| Compound | Space group | Case | Method | Result | expt. |
|---|---|---|---|---|---|
| BaO (barium monoxide) | F4̄3m | - | r2SCAN meta-GGA | density-of-states mass of the electrons 0.42 mₑ; electron mass in the lightest direction 0.42 mₑ; electron mass in the heaviest direction 0.42 mₑ; electrons' distance to the next band at their edge 4.78 eV; density-of-states mass of the holes 8.33 mₑ; hole mass in the lightest direction 2.37 mₑ | BaO (phase not stated): electron mass = 0.59 m_e (600 K, Hall mobility) |
| Bi₄PbHg₃Rb₂ | P4mm | - | r2SCAN meta-GGA | density 8.45 g/cm³; energy above competing phases 63 meV/atom; cohesive energy 1.66 eV/atom; states at Fermi level 0.41 per eV per atom | - |
| BiNaK₂ | Fm3̄m | - | r2SCAN+rVV10 | volume 37.0 Å³/atom | - |
| SnZr₂Sb₃ | P4̄m2 | - | r2SCAN meta-GGA | formation energy -0.57 eV/atom | - |
| CoCeSi₂ | Cmcm | - | r2SCAN meta-GGA | formation energy -0.73 eV/atom | - |
| AuCs₂ | I4/mmm | - | r2SCAN+rVV10, from the optical spectrum | plasma energy of the free electrons 2.15 eV | - |
| CaTeO4 | Pbcn | - | r2SCAN meta-GGA | density-of-states mass of the electrons 0.57 mₑ; electron mass in the lightest direction 0.51 mₑ; electron mass in the heaviest direction 0.77 mₑ; electrons' distance to the next band at their edge 0.78 eV; density-of-states mass of the holes 6.03 mₑ; hole mass in the lightest direction 2.58 mₑ | - |
| ScAg2Zn3 | P4/mmm | - | r2SCAN+rVV10 | highest plasma frequency of any direction 6.00 eV; difference between the highest and the lowest plasma frequency 0.68 eV | - |
| CdPbF₄ | R3̄m | - | r2SCAN meta-GGA | density 7.27 g/cm³; energy above competing phases 25 meV/atom; cohesive energy 3.73 eV/atom | - |
| AgSH | R3m | - | HSE06 hybrid DFT | theoretical least direct gap 1.79 eV | - |
| cubic barium difluoride | - | - | optB86b-vdW | theoretical band gap 6.72 eV | band gap = 10.59 eV (fluorite, low temperature) |
| ThPdPb | P-62m | - | r2SCAN+rVV10 | formation energy -0.67 eV/atom | - |
| In2TeSe2 | R3m | - | r2SCAN+rVV10 | density-of-states mass of the electrons 0.12 mₑ; electron mass in the lightest direction 0.126 mₑ; electron mass in the heaviest direction 0.127 mₑ; electrons' distance to the next band at their edge 1.94 eV; density-of-states mass of the holes 5.38 mₑ; hole mass in the lightest direction 0.962 mₑ | - |
| SiBr2Cl4 | P1 | - | r2SCAN+rVV10 with independent particles and HSE06's gap, where absorption reaches 1 per μm | photon energy at which absorption reaches 1 per μm 2.23 eV | - |
| rock-salt thallous bromide | Fm3̄m | - | r2SCAN+rVV10 | volume 36.0 Å³/atom | TlBr (Pm-3m): volume = 31.52 Å³/atom (diffraction) |
| AlMg₄NaP₄ | C2/m | - | r2SCAN meta-GGA | formation energy -0.77 eV/atom | - |
| In₄ZnAg | I422 | - | r2SCAN meta-GGA | volume 22.2 Å³/atom | - |
| Ga₂Pd₂Sr | I4/mmm | compare: mixture | RPBE | volume in RPBE 21.56 Å³ per atom; formation energy in RPBE -0.687 eV per atom | - |
| InSbSe | P3m1 | - | r2SCAN+rVV10, averaged at 300 K | mean hole mass 0.14 mₑ | - |
| NaKRb₂O₂ | Ibam | - | r2SCAN meta-GGA | electronic permittivity by r2SCAN 3.14 | - |
| HfCa₂S₄ | Cmmm | - | r2SCAN+rVV10 | volume 24.5 Å³/atom | - |
| Li6PbSi | R-3m | - | r2SCAN meta-GGA | highest vibration at Γ, without the longitudinal shift 390 cm⁻¹; lowest optical vibration 101 cm⁻¹; root-mean-square frequency of the vibrations 276 cm⁻¹ | - |
| CsCdSb | P213 | - | HSE06 hybrid DFT | theoretical band gap 1.12 eV | - |
| SrTl2In2 | I4/mmm | - | r2SCAN meta-GGA | density 7.82 g/cm³; energy above competing phases 76 meV/atom; cohesive energy 2.45 eV/atom; states at Fermi level 0.24 per eV per atom | - |